We ran PBE+D3(BJ) on half-Heusler SnCuMg and found that its density of electronic states g(E) within roughly 0.2 eV on either side of the Fermi level is 0.323 states/eV per atom, its mean magnitude of the group velocity on the Fermi surface is 10.66 10⁵ m/s, its polycrystalline shear modulus in the Voigt-Reuss-Hill approximation is 42.75 GPa, its Young's modulus (Voigt–Reuss–Hill average) is 105.9 GPa, its C11 is 117.2 GPa and its C12 is 42.64 GPa.
When monoclinic AlGa5NSb5 (space group Cm) is calculated with RPBE, the atomic volume is 28 Å^3/atom.
We ran DFT-PBE on rock-salt VC (space group Fm-3m) (remark: without LO-TO splitting) and found that its highest-frequency Γ mode without LO–TO splitting is 541 cm-1.
We ran WC on rhombohedral SnPb (space group R-3m) (atoms initially in the CuPt-type arrangement) and found that its density of electronic states g(E) within roughly 0.2 eV on either side of the Fermi level is 0.518 states/eV per atom and its energy relative to the P4/mmm phase is -102.1 meV per atom.
When monoclinic In2GeSiO7 (space group Cm) (+1.2% biaxial strain parallel to (010)) is calculated with SevenNet-l3i5 (machine-learned potential), the atomic volume is 13 Å^3/atom.
When Cd3Ga2SnO8 (space group Cm) (-1.2% biaxial strain in the (001) plane) is calculated with DFT (LDA), the lattice parameter along the a axis is 17.78 Å, the lattice parameter b is 3.276 Å, the lattice constant c is 5.978 Å, the calculated density is 6.942 g/cc, the avg. NN distance rNN is 1.999 Å and the shortest Cd–neighbor distance in the first coordination shell is 2.107 Å.
When a 2D form of Ga2In4Se5S (biaxial in-plane strain ε = +0.75%) is calculated with PBE0@PBE (remark: doubtful), the IP is 6.8 eV.
When CuPt-ordered In0.5Ga0.5Sb (-0.75% biaxial strain parallel to (0001)) is calculated with DFT-PBE, the atomic volume is 33 Å^3/atom.
We ran PBE+U on Ca4Mn6MoO16 (space group Fmm2) and found that its magnetic moment is 0.0 Bohr magnetons per atom.
We ran DFT-r2SCAN on Ruddlesden-Popper MnSr2O4 (+2% [110] uniaxial strain) and found that its atomic volume is 13 Å^3/atom. When unstrained MnSr2O4 (I4/mmm) is measured, the volume is 12.80 Å³/atom (diffraction).
When monoclinic Ni3PtGe2Si2 (space group Pm) (-1% biaxial strain parallel to (001)) is calculated with PET-OMat-S (machine-learned potential), the atomic volume is 14 Å^3/atom.
We ran rigid-ion Morse (force field) on Ruddlesden–Popper Sr3Ti2O7 (space group I4/mmm) (-0.8% uniaxial strain along [110]) and found that its atomic volume is 13 Å^3/atom. Experiment gives unstrained Sr3Ti2O7 (I4/mmm) a volume of 12.92 Å³/atom (diffraction).